Computed values

Compound & Space group & Case & Method & Remark & Result & observed \\
\hline
BCdLiS3 & No. 1 & - & G0W0 with spin-orbit coupling & - & computed band gap Eg 4.37 eV & - \\
Sr3P14 & P21/c & - & r²SCAN+rVV10 & - & V/N 23.1 Å³ per atom & - \\
A15 Nb3Sn & No. 223 & - & DFT-PBEsol & - & volumetric mass density 9.08 g/cm^3; N(EF) 1.86 per eV per atom & density 8.95 g/cm³ (Cr3Si type) \\
Bi2Cl3O3Y & No. 11 & - & r²SCAN, of the electrons alone, at long wavelengths & - & optical anisotropy Δn 0.216; refraction index 2.197 & - \\
KBi(IO3)4 & P21212 & - & r²SCAN, of the electrons alone, at long wavelengths & - & optical anisotropy Δn 0.038; refraction index 2.102 & - \\
Cs2GeO3 & Cmcm & - & r²SCAN+rVV10 & - & magnetic moment 0.00 μB/atom & - \\
Ag4O & P-43m & - & DFT-r2SCAN & - & V/N 17.1 Å³ per atom & - \\
BeH2O2 & No. 19 & - & DFT-r2SCAN & - & volumetric mass density 1.97 g/cm^3; energy above the lowest-energy combination of other phases -8 meV atom⁻¹; cohesion energy 4.66 eV/atom & density 1.926 g/cm³ (293 K, crystalline), cohesive energy 517.98 kcal/mol (single crystal, atomization enthalpy at 298.15 K) \\
AcBaIn6 & No. 225 & - & DFT-PBE & - & volumetric mass density 7.10 g/cm^3; energy above the lowest-energy combination of other phases 95 meV atom⁻¹; cohesion energy 2.76 eV/atom; N(EF) 0.61 per eV per atom & - \\
pyrite-type P2Si & No. 205 & - & DFT (LDA) & - & TDDFT absorption depth at 30.4 nm 262.5 nm; TDDFT absorption depth at 58.4 nm 28.4 nm; reflectivity at 30.4 nm (TDDFT) 0.37 %; reflectivity at 58.4 nm (TDDFT) 21.2 %; α⁻¹(30.4 nm)/α⁻¹(58.4 nm) 9.2 & - \\
SSeTh & No. 62 & - & DFT-r2SCAN & - & volumetric mass density 7.94 g/cm^3; energy above the lowest-energy combination of other phases -65 meV atom⁻¹; cohesion energy 6.03 eV/atom & - \\
CuTh2 & No. 140 & - & r²SCAN+rVV10 & - & V/N 25.0 Å³ per atom & volume 26.00 Å³/atom (diffraction) \\
Ca2Pt2Si & No. 15 & wavelength: 633, thickness: 10 & PBEsol, for the best-conducting or the mean polarisation & above a zero of ε1 at 3.48 eV that is too damped to count & lowest plasmon resonance energy (max-conductivity or avg. polarization) 13.30 eV & - \\
InN5Si2Ti2 & No. 166 & - & r²SCAN+rVV10, from the optical spectrum & - & free-carrier plasma frequency ωp 5.35 eV & - \\
Li2Ag2Al & R-3m & - & DFT-r2SCAN & - & smallest principal value of ħω_p 6.36 eV; flat-surface solar absorptance 18 %; LSPR quality factor −ε′/ε″ (λ = 350 nm) 0.00; power reflection coefficient at 350 nm 29 %; visible light transmittance of a film 10 nm thick 48 %; reflectance difference between polarizations at 350 nm 6 points & - \\
LiBrO3·H2O & P1 & - & vdW-DF3-opt2 & - & ΔHf -0.82 eV/atom & - \\